Calculated properties

At the r²SCAN+D4 level, C8H8S3 in P1 shows a ΔEf of 0.0 eV/atom.
According to r²SCAN+rVV10, K2SnAs2S6 in P-3 has a volume per atom of 25 Å³/atom. Experiment gives K2SnAs2S6 (P-3) a volume of 25.59 Å³/atom (293 K, diffraction).
At the DFT-HSE06 level, Lu2YN2I3 in C2/m shows a calculated energy band gap of 2.2 eV.
According to a study of an altermagnet's splitting in HSE06 (with PBEsol's k-mesh correction), barium cuprate in Pnma (remark: from a coarse k-mesh) has a mean AM spin splitting at the HSE06 level of 0.004 eV.
According to the RPA on formation and cohesion (on PBEsol's orbitals), ScAlGe in Cmcm has a RPA cohesive energy of 4.12 eV/atom and an ACFDT-RPA formation energy of -0.62 eV/atom.
At the spin-polarised G0W0 from HSE06 level, chromium antimonate in I41md (start: HSE06) shows an E(lowest unoccupied d) − E_CBM (G₀W₀/HSE06) of 1.33 eV.
According to r²SCAN+rVV10, half-Heusler LiMgBi has a ΔEf of -0.3 eV/atom.
At the r²SCAN+U level, BiNiF6 in R-3 shows a net spin moment of 0.1 μB/atom.
At the GW (G0W0 from r²SCAN) level, α-hafnium nitride iodide (start: r²SCAN) shows a calculated energy band gap of 3.3 eV.
At the DFT-HSE06 level, KAu3Te2 in C2/m shows a calculated energy band gap of 0.0 eV.
According to DFT-HSE06, trigonal GST147 has a calculated energy band gap of 0.3 eV. Experiment gives GeSb4Te7 (amorphous) an optical gap of 0.5 eV (film, optical transmission).
According to r²SCAN+rVV10, Ba2PBr in R-3m has a calculated energy band gap of 1.4 eV.